Calculations on AlAgSi2O6 in Fmm2 with r2SCAN meta-GGA yield a computed least direct gap of 3.28 eV.

Calculations on RbTlTe2 in I4/mcm with r2SCAN+rVV10 yield an energy of formation of -0.67 eV per atom.

Measurements on Nb4N5 (I4/m) find a volume of 11.28 Å³/atom (diffraction). Calculations on Nb4N5 in I4/m with r2SCAN+rVV10 yield a volume of 11.2 Å³ per atom.

Calculations on Mn2PrSb3O12 in P3 with r2SCAN meta-GGA (remark: 4f moments left out; the magnetic order is undecided) yield a largest atomic moment of 4.17 μB, a magnetisation of 0.10 T and a lead of parallel spins over the best other order of -6 meV per magnetic atom.

Calculations on OsFeO4 in Cmmm with r2SCAN meta-GGA yield a net moment of 0.40 μB per atom.

With r2SCAN+U, we obtain for CoCa4O5 in R-3m (remark: the magnetic order is undecided) a net moment of 0.30 μB per atom.

With r2SCAN+D4, we obtain for C5H2N3Cl in P1 a density of 1.63 g/cm³ and an energy above competing phases of 367 meV/atom.

With r2SCAN meta-GGA, we obtain for Zr2EuLaN4 in R-3m a net moment of 0.00 μB per atom.

With r2SCAN+rVV10, we obtain for HfSeS in P2_1/m a volume of 24.0 Å³ per atom.

Calculations on FeMgK4Se4 in I222 with r2SCAN meta-GGA yield a volume of 30.1 Å³ per atom.

With r2SCAN meta-GGA, we obtain for CdNiF6 in R-3 a density of 4.83 g/cm³, an energy above competing phases of -106 meV/atom and a cohesive energy of 3.40 eV/atom.

Calculations on Sn2CsCl5 in I4/mcm with HSEsol yield a computed least direct gap of 3.83 eV, a computed band gap with spin-orbit coupling of 3.70 eV, a density of 3.77 g/cm³ and an energy above competing phases of -16 meV/atom.

Calculations on Sr2RaI6 in P31m with DD-RSH-CAM with spin-orbit coupling yield a computed band gap of 5.28 eV.

With r2SCAN meta-GGA, we obtain for RhMnThSi2 in P4_2/mmc a largest atomic moment of 3.26 μB, a magnetisation of 0.00 T, a size of the spin polarisation at Fermi level of 0.0 % and a lead of parallel spins over the best other order of -90.9 meV per magnetic atom.

Calculations on GaInZn2Te4 in Ama2 with r2SCAN+rVV10 yield a computed least direct gap of 1.50 eV.

Calculations on Hg3Te2Se in P3_112 with a Pourbaix diagram (r2SCAN+rVV10, with tabulated energies of ions and oxides) yield a largest share of its atoms other than O and H that dissolve or leave as gas at pH 1 from −0.7 to 0.7 V of 67 %, a volume of the solids with oxygen that it turns into where it is least stable at pH 1 from −0.7 to 0.7 V, over its own of 0.0 and a largest driving force to decompose in water at pH 1 from −0.7 to 0.7 V of 0.38 eV per atom.

Calculations on Th2La2BaO8 in R-3m with r2SCAN, of the electrons alone yield a refractive index of 2.089 and a birefringence of 0.012.

Calculations on AgLuSe2 in P2_12_12_1 with r2SCAN+rVV10 yield a net moment of 0.00 μB per atom.

Calculations on Zr2TlO5F in Cm with r2SCANh yield a computed least direct gap of 4.28 eV, a density of 7.42 g/cm³ and an energy above competing phases of 88 meV/atom.

Calculations on lithium orthothiosilicate (Li4SiS4) in Pnma with r2SCAN meta-GGA yield a volume of 18.2 Å³ per atom.

Calculations on SrK2P4O12 in I-4 with PBEsol, quasi-harmonic to first order yield a mean linear thermal expansion at 300 K by PBEsol of 26.1 10⁻⁶/K, a mean Grüneisen parameter at 300 K by PBEsol of 1.02 and a thermal pressure coefficient at 300 K by PBEsol of 1.91 MPa/K.

Calculations on CoSr3O5 in P-43m with r2SCAN+U yield a net moment of 0.00 μB per atom.

With r2SCAN meta-GGA, we obtain for Pa2InBa2CsO9 in P3m1 an energy of formation of -3.18 eV per atom.

Experiment gives Rb3SiF7 (P4/mbm) a volume of 16.77 Å³/atom (diffraction). With PBE0, we obtain for Rb3SiF7 in P4/mbm a volume of 17.1 Å³ per atom.

With a learned potential, which relaxed it where DFT didn't, we obtain for V2Zr3Ge3B in P6_3/mcm a volume, as a learned potential alone relaxes it of 15.62 Å³ per atom, a formation energy, as a learned potential alone relaxes it of -0.770 eV per atom and an energy above rivals, as a learned potential alone relaxes it of 45 meV per atom.

With r2SCAN meta-GGA, we obtain for GaVPt2 in I4/mmm a net moment of 0.00 μB per atom.

Calculations on FeCd2O4 in P2_1/c with r2SCAN+U yield a net moment of 0.00 μB per atom.

Calculations on MoCrReB6 in P3m1 (no spin) with r2SCAN meta-GGA yield a shear modulus of 257 GPa and a Young's modulus of 608 GPa.

With scattering in proportion to the density of states in r2SCAN, we obtain for SnCs in C2/c (temperature: 300, doping: 20) a Seebeck coefficient with 10²⁰ electrons per cm³ at 300 K, with scattering in proportion to the density of states of -47 μV/K and a Seebeck coefficient with 10²⁰ holes per cm³ at 300 K, with scattering in proportion to the density of states of 211 μV/K.

With r2SCAN meta-GGA, we obtain for CoTa2B5 in Cmcm a net moment of 0.00 μB per atom.

With r2SCAN+U, we obtain for Cs2LaCl6 in Fm-3m an energy of formation of -2.11 eV per atom.

With G0W0 from r2SCAN, we obtain for Sr2PCl in R-3m a computed excess of the least direct gap over the band gap by G0W0, before the exciton of 0.00 eV.